{"compound": "Ag2KPS4", "space_group": "I-42m", "method": "r²SCAN+rVV10", "volume [Å³/atom]": 22.1, "experimental value": "volume = 22.56 Å³/atom (diffraction)"}
{"compound": "(44-1)-oriented AgLi3Mg8 surface", "space_group": "C2/m", "method": "r2SCAN", "surface energy [J/m2]": 0.81}
{"compound": "YZnPO", "space_group": "R-3m", "method": "HSE06, with r²SCAN's spin-orbit correction", "computed band gap in the photodiode [eV]": 2.04}
{"compound": "Cu2MgSSe3Si", "space_group": "Cm", "method": "HSE06", "computed band gap [eV]": 2.22}
{"compound": "Ba4O6Ti", "space_group": "R-3c", "method": "r2SCAN", "volume [Å³/atom]": 17.5}
{"compound": "BaMgSi", "space_group": "P4/nmm", "method": "r²SCAN, with independent particles", "film's extinction coefficient k at 365 nm": 2.95, "film's refractive index n at 365 nm": 2.75}
{"compound": "Ge2Mg2Sc", "space_group": "P-3m1", "method": "r2SCAN", "density [g/cm³]": 3.74, "energy above competing phases [meV/atom]": 118, "cohesive energy [eV/atom]": 3.49, "states at Fermi level [per eV per atom]": 0.36}
{"compound": "AsTe", "space_group": "Fm-3m", "method": "PBEsol", "logarithmic mean energy of the phonons that couple [meV]": 11.5, "London penetration depth without defects [nm]": 24, "coherence length without defects [nm]": 171, "spread of the superconducting gap over the Fermi surface [%]": 35, "product of λ and the phonons' mean square energy [meV²]": 136}
{"compound": "Cu2Sn2Y", "space_group": "P4/nmm", "method": "r²SCAN, with independent particles", "film's extinction coefficient k at 193 nm": 2.17, "film's refractive index n at 193 nm": 1.12}
{"compound": "CeGaO6Sb", "space_group": "P312", "method": "r2SCAN", "volume [Å³/atom]": 12.5}
{"compound": "Al4La3Si6", "space_group": "P-3m1", "method": "r2SCAN", "London penetration depth without defects in r2SCAN, with any correction for spin-orbit coupling [nm]": 62, "coherence length without defects in r2SCAN, with any correction for spin-orbit coupling [nm]": 2272, "product of λ and the phonons' mean square energy in r2SCAN, with any correction for spin-orbit coupling [meV²]": 297, "logarithmic mean energy of the phonons that couple in r2SCAN, with any correction for spin-orbit coupling [meV]": 21.1}
{"compound": "Ba2Hf7O16", "space_group": "R-3", "method": "r2SCAN", "computed least direct gap [eV]": 4.82}
{"compound": "F7LuPt", "space_group": "P2_1/c", "method": "G0W0@r²SCAN", "computed excess of the least direct gap over the band gap by G0W0, before the exciton [eV]": 0.00}
{"compound": "BaCuLaS3", "space_group": "Pnma", "method": "HSE06", "computed least direct gap [eV]": 1.97, "density [g/cm³]": 5.08, "energy above competing phases [meV/atom]": -47}
{"compound": "MgSb4Se7", "space_group": "P-3m1", "system": "(10-14) surface", "method": "r2SCAN", "surface energy [J/m2]": 0.28}
{"compound": "rhombohedral AlBiO3", "space_group": "R3c", "method": "r2SCAN", "density [g/cm³]": 8.47, "energy above competing phases [meV/atom]": 53, "cohesive energy [eV/atom]": 5.14, "experimental value": "density = 8.201 g/cm³ (perovskite, from unit-cell volume)"}
{"compound": "Cu3O5Sr2", "space_group": "Immm", "method": "r²SCAN+U", "density [g/cm³]": 5.97, "energy above competing phases [meV/atom]": 34}
{"compound": "(001)-oriented CuScSrTe3 surface", "space_group": "Cmcm", "method": "r2SCAN", "surface energy [J/m2]": 0.41}
{"compound": "(010)-oriented βII-lithium zinc silicate surface", "method": "r²SCAN+U", "surface energy [J/m2]": 0.59}
{"compound": "ordered Mg0.5Zn0.5S", "space_group": "Pna2_1", "system": "temperature: 600, bands: hse06, carriers: holes, doping: 19", "method": "r²SCAN's bands fitted to HSE06's (with spin-orbit coupling)", "band gap of the bands used, in HSE06 with spin-orbit coupling [eV]": 4.05}
{"compound": "HfNa2O6W", "space_group": "R-3", "method": "r2SCAN", "energy of formation [eV/atom]": -2.74}
{"compound": "zinc titanium nitride", "space_group": "Pna2_1", "method": "the Bethe-Salpeter equation for an X-ray absorption spectrum (on r²SCAN's bands)", "remark": "at one of N's 2 sites", "cross-section at the first peak of the N K edge by the Bethe-Salpeter equation [Mb]": 2.29}
{"compound": "Gd2O4Sr", "space_group": "Pnma", "method": "r2SCAN", "net moment [μB/atom]": 0.00}
{"compound": "AgI3Pb", "space_group": "Cmc2_1", "method": "HSE06+D3", "volume [Å³/atom]": 37.7}